Simulation summary

1. BiCsSe₂ (space group R3̄m, No. 166), lead-for-bismuth substitution, 1 out of 7: PBEsol+D3(BJ) (remark: doubtful: the moment doesn't fit the electron count, so bands are partly filled on this k-mesh) calculated width of the largest electronic gap close to E_F 0.713 eV, calculated E_gap (HOMO-LUMO) 0.042 eV
2. Fe5Co3PtNi (space group P4mm), (110) surface, 7.7 Å film: HSEsol (remark: doubtful: it includes the strain energy of another functional's geometry) E_surf 2.52 J/m²
3. Co₅Mn₆Ge(010) surface (space group Cmmm, No. 65), 6.0 Å thick film: PBEsol E_surf 2.78 J/m²
4. ZnAu₃Y₃Mg₂ (space group Cm, No. 8), neutral gold antisite on the magnesium site, 27-atom cell, chemical potentials of the pure elements: HSE06 (remark: doubtful: it includes the strain energy of another functional's geometry) E_form -0.43 eV
5. Au₃GeSb (space group P1̄, No. 2): LDA density of states N(E) averaged over approximately E_F ± 0.2 eV 0.329 states/eV per atom
6. Al₆Fe₅ (space group C2/m, No. 12), cobalt-for-iron substitution (8-fold site), 1 out of 15: PBEsol density of states N(E) averaged over approximately E_F ± 0.4 eV 0.864 states/eV per atom, DOS spin polarization near E_F -44.09 %, total spin magnetic moment of the cell 11.39 μ_B, largest local magnetic moment (spin contribution) 1.752 μ_B
7. InSn₂SbTe₅ (space group P2₁, No. 4), atomically thin sheet, 2 layers thick: r2SCAN (remark: doubtful: differences from other cells or methods may come from unequal k-meshes, smearings or other settings) effective mass of electrons 0.41 mₑ
8. ScRbTe₂ (space group R3̄m, No. 166): PBEsol effective mass of electrons 0.58 mₑ
9. ScSe₂, zirconium-for-scandium substitution in a sheet, 1 out of 12: r2SCAN substitution energy 0.69 eV
10. InZn₁₂ (space group C2/m, No. 12), neutral indium antisite on the zinc site (site 3 of 3), 26-atom cell, In-rich growth conditions: PBEsol E_form 0.32 eV
11. ordered AgGa₀.₅Al₀.₅O₂ (space group I4̄, No. 82), zinc-for-gallium substitution, 1 out of 4: HSE06 calculated width of the largest electronic gap close to E_F 1.554 eV, calculated E_gap (HOMO-LUMO) 0.000 eV, total spin magnetic moment of the cell 1 μ_B, largest local magnetic moment (spin contribution) 0.116 μ_B
12. Au₃Ni₁₃ (space group Amm2, No. 38), platinum-for-gold substitution (next to 2 Au and 10 Ni), 1 out of 6: PBEsol (remark: doubtful: the average over energy may be far from the value at the Fermi level itself, and can even change the other way) DOS spin polarization near E_F -62.88 %
13. Sn₅InAg₃Au₃Pd₃ (space group R3, No. 146): HSE06 average volume per atom 20.6 A^3/atom
14. ordered LaLuTeSe₀.₅S₀.₅ (space group P2/m, No. 10): PBEsol enthalpy of formation -1.61 eV atom⁻¹
15. SnHfS3 (space group Pnma): PET-OMAD-S (machine-learned potential) average volume per atom 22.9 A^3/atom [measured: volume = 23.42 Å³/atom (diffraction)]
16. AlGa₅P₄Sb₂ (space group Pmm2, No. 25), tellurium-for-antimony substitution, 1 out of 8: r2SCAN substitution energy 0.49 eV
17. ordered KTa₀.₅Nb₀.₅O₃ (space group Cm, No. 8), molybdenum-for-tantalum substitution, 1 out of 4: PBEsol (remark: doubtful) total spin magnetic moment of the cell 0.297 μ_B, largest local magnetic moment (spin contribution) 0.089 μ_B
18. Ba₂CN₂Br₂(010) surface (space group C2/m, No. 12), 6.9 Å thick film: r²SCAN+SOC calculated smallest valence-to-conduction band gap at the same k-point 3.340 eV
19. AuCu₂Ag₅ (space group Pmm2, No. 25): mBEEF (remark: doubtful: it includes the strain energy of another functional's geometry) enthalpy of formation 0.01 eV atom⁻¹
20. AgCu₃Pd₆Sb₂ (space group Cm, No. 8): PBEsol density of states N(E) averaged over approximately E_F ± 0.4 eV 0.372 states/eV per atom, mixing energy relative to Pd₃Ag₂Sb and Pd₃Cu₂Sb in the Cmmm structure 10.34 meV atom⁻¹
21. Pb₆S₂SeTe₃(010) surface (space group C2/m, No. 12), 13.2 Å thick film: PBEsol E_surf 0.37 J/m²
22. ordered Ta₀.₈Nb₀.₂W (space group P4/mmm, No. 123), tin-for-niobium substitution, 1 out of 4: PBEsol substitution energy 1.60 eV
23. BiPd₃(100) surface (space group Pmma, No. 51), 16.4 Å thick film: HSE12 electron work function 4.56 eV
24. Bi₂STeCl₂ (space group P3m1, No. 156), bromine-for-chlorine substitution (site 1 of 2), 1 out of 8: SevenNet-l3i5+D3(BJ) (machine-learned potential) substitution energy 0.20 eV
25. In₇Ni₃ (space group Im3̄m, No. 229): r2SCAN lattice parameter a 9.182 Å [measured: a = 9.188 Å (single crystal, 295 K, single-crystal X-ray diffraction)]
26. ZrYGe (space group P4/nmm, No. 129): r2SCAN enthalpy of formation -0.83 eV atom⁻¹
27. Cr₂AsPS₈ (space group Cm, No. 8): rVV10 average volume per atom 20.9 A^3/atom
28. Ni₂Pt₂Co (space group I4mm, No. 107), neutral platinum antisite on the cobalt site, 25-atom supercell: PBEsol density of states N(E) averaged over approximately E_F ± 0.4 eV 1.339 states/eV per atom, DOS spin polarization near E_F -42.39 %, total spin magnetic moment of the cell 17.32 μ_B, largest local magnetic moment (spin contribution) 1.877 μ_B
29. Ag₃Te(101̄0) surface (space group P6₃/mmc, No. 194), 10.7 Å thick film: r2SCAN E_surf 0.25 J/m²
30. AuLaN (space group P4/nmm, No. 129): PET-OMat-S (machine-learned potential) average volume per atom 18.6 A^3/atom
31. AgMo₃ (space group Cmmm, No. 65): r²SCAN+rVV10 enthalpy of formation 0.26 eV atom⁻¹
32. Sn₂RhLa₆ (space group P6̄2m, No. 189): r2SCAN enthalpy of formation -0.67 eV atom⁻¹